Computed values

We ran DFT (PBE) on In2SbAs (Ima2, No. 46) and found that its computed bandgap is 0.00 eV. Experimentally, InAs0.50Sb0.50 (alloy, zinc blende, F-43m) has a band gap of 0.11 eV (film, 5 K, magneto-infrared transmission).
We ran DFT (PBEsol) on Cu2AlGaS4 (I-4) and found that its ΔHf is -0.73 eV/atom.
When Sc4YInN6 (C2/m, No. 12) is calculated with PET-MAD-S 1.6 (machine-learned potential), the incompressibility is 182 GPa.
We ran BLYP on IrCuAl2 (P4mm, No. 99) and found that its ΔHf is -0.50 eV/atom.
We ran DFT (PBEsol) on Sn2Ge3SiN8 (C2/m, No. 12) (+0.8% strain applied along the [100] axis) and found that its average volume per atom is 10.8 A^3/atom.
When ZrTi3V2N6 (Pmm2, No. 25) (+0.8% (001) biaxial strain) is calculated with DFT (PBE), the N(E) within ~0.4 eV of EF is 0.588 states/eV per atom.
When GeHf3O8 (C2, No. 5) (under +3.38% shear between [001] and [010]) is calculated with DFT (PBEsol) (remark: doubtful), the hole effective mass (harmonic mean over directions) is 2.032 m0.
We ran LDA (VWN) on CdCl2 (R-3m, No. 166) (+2% (0001) biaxial strain) and found that its computed direct band gap is 3.058 eV. In experiments on unstrained CdCl2 (R-3m), the band gap is 6.4 eV (single crystal, near-normal-incidence reflectance).
We ran vdW-DF-cx on AgTlSe2 (R-3m, No. 166) (remark: doubtful: it includes the strain energy of another functional's geometry) and found that its ΔHf is -0.14 eV/atom.
When Sr2HfTiO6 (Fm-3m, No. 225) (-2% (001) biaxial strain) is calculated with DFT (PBEsol), the calculated density is 6.662 g/cm³, the average nearest-neighbor distance ⟨dNN⟩ is 2.102 angstrom, the minimum distance from Sr to its nearest neighbors is 2.770 angstrom, the maximum first-shell Sr–neighbour separation r_max is 2.815 angstrom and the strain perpendicular to the (001) plane is 1.125 %.
We ran MACE-MPA-0 (machine-learned potential) on BAl2N3 (P3m1) and found that its single-crystal elastic constant C44 is 95.03 GPa, its Poisson's ratio from the Hill-averaged bulk and shear moduli is 0.308, its Vickers hardness predicted by an empirical model is 14.44 GPa, its longitudinal sound speed in the polycrystalline material is 10.30 km/s, its vt (polycrystal) is 5.423 km/s and its θD from elastic constants is 865.0 K.
We ran PET-OMAD-S (machine-learned potential) on SnYSbS4 (I-4m2) and found that its lowest zone-centre optic mode frequency (negative when imaginary) is -99.40 cm-1.
We ran DFT-LDA on ScCu2InO4 (P-3m1, No. 164) (+2% (0001) biaxial strain) and found that its computed bandgap is 0.88 eV.
When a sheet of BiSb3Se6 is calculated with DFT (PBEsol), the E_vac − E_CBM is 5.12 eV.
When wurtzite InP (P6_3mc, No. 186) (at p = 0.5 GPa) is calculated with PET-MAD-S 1.6 (machine-learned potential), the average volume per atom is 25.5 A^3/atom. In experiments on InP (F-43m) at ambient pressure, the volume is 25.27 Å³/atom (diffraction).
We ran HSEsol on CdZnTe2 (P3m1, No. 156) and found that its computed bandgap is 1.53 eV.